| Crystal | Symmetry | System | Method | Remark | Calculated bandgap [eV] | lab value |
|---|---|---|---|---|---|---|
| Ba16Hf3Ti12SiO48 | I4mm | - | HSE06 | - | 3.4 | - |
| K₂Sn₂S₃ | #14 | - | HSE06 | - | 2.4 | - |
| KMgSb | #129 | - | HSE06 | - | 1.9 | - |
| L10 PtCd | - | - | r2SCAN | - | 0.0 | - |
| ZnGa2SiSb4 | I-42m | - | r2SCAN+rVV10 | - | 0.7 | - |
| (NH₄)₈Si(TeBr₆)₃Br₆ | #221 | - | HSE06+D3 | - | 2.3 | - |
| YInO3 | P63cm | - | G0W0 with spin-orbit coupling | - | 4.0 | band gap 3.8 eV (powder, diffuse reflectance edge) |
| monoclinic zinc diarsenide | - | - | r2SCAN | - | 0.5 | band gap 1.05 eV (monoclinic, exciton optical spectroscopy) |
| MgB9N | R-3m | - | HSE06 | - | 2.4 | - |
| Hf₃O₃N₂ | #63 | - | TASK | - | 4.3 | - |
| RbC₄N₅ | #14 | - | HSE06 | - | 5.0 | - |
| ZnTeO₄ | #13 | - | HSE06 | - | 2.7 | - |
| Sr₃Ga₂O₆ | #139 | - | DD-RSH-CAM with spin-orbit coupling | - | 4.3 | - |
| BaSn3O4 | P-62c | start: r²SCAN | GW (G₀W₀@r2SCAN) | - | 3.1 | - |
| NaPrTiO4 | P4/nmm | - | HSE06 | 4f levels left out | 4.3 | - |
| Cu₅S₄ | #194 | - | r2SCAN | - | 0.0 | - |